DFT results

Compound, Symmetry, Theory, Cell volume per atom [Å³/atom], experiment
CsLiTeBr6, "P312, #149", r²SCAN+rVV10, 37.9, -
NdZnIn, P63/mmc, r²SCAN, 24.5, -
Ni2PdSb, "Pmmn, #59", r²SCAN, 13.8, -
La2MgNi2Al3, "Cm, #8", r²SCAN, 20.3, -
Zr2MoIn, P4/mmm, r²SCAN, 20.4, -
Y3Au2In, P4/mmm, r²SCAN, 24.2, -
C5H6OS, "P21/c, #14", r²SCAN+rVV10, 10.1, -
TmPdZn, "Pnma, #62", r²SCAN, 18.6, -
RbK2IF8, I-4m2, r²SCAN, 17.4, -
C11H8ClN5O7, "P-1, #2", r²SCAN+rVV10, 10.1, -
Ti3FeAs2, "P-4m2, #115", r²SCAN, 15.1, -
Sr2GaSn, "Amm2, #38", r²SCAN, 33.0, -
K2PoTeO6, "Fm-3m, #225", r²SCAN, 14.1, -
TlPu3Br8, R-3m, r²SCAN+rVV10, 40.8, -
CaAg2CrF8, "P2/m, #10", r²SCAN+U, 14.2, -
K3CeNp2O9, "Cm, #8", r²SCAN, 15.9, -
CaCu3Ga5, "Cmcm, #63", r²SCAN, 17.1, -
La11Ni4Ge6, C2/m, r²SCAN, 26.4, volume = 26.52 Å³/atom (diffraction)
C32H28Cu2N4O12, "P-1, #2", r²SCAN+rVV10, 9.4, -
ScMgIr4, "F-43m, #216", r²SCAN, 16.4, -
Zr4CuSb7, "P4bm, #100", r²SCAN, 23.0, -
K2Cd(SeCN)4·2H2O, "C2/c, #15", r²SCAN+rVV10, 18.1, "volume = 18.75 Å³/atom (170 K, diffraction)"
Mg3Rh2Pt, "Cmmm, #65", r²SCAN, 14.9, -
MnTiTe3, "R-3, #148", r²SCAN+rVV10, 26.3, -
Zr6FeZn, "I4/mmm, #139", r²SCAN, 20.4, -
LiMo3O8, "C2/m, #12", r²SCAN+U, 13.7, -
Tl6SI4, "P4/mnc, #128", r²SCAN+rVV10, 36.5, "volume = 36.69 Å³/atom (293 K, diffraction)"
Hf2ZrTiN, "P4/mmm, #123", r²SCAN, 17.8, -
Sr4N2Cl, "R-3m, #166", r²SCAN+rVV10, 25.6, -
Sc2MnSi2, C2/m, r²SCAN, 17.2, -
Ru3Se8, "R-3, #148", r²SCAN, 19.8, -
La2CuZn3Ga4, "P-4m2, #115", r²SCAN, 19.2, -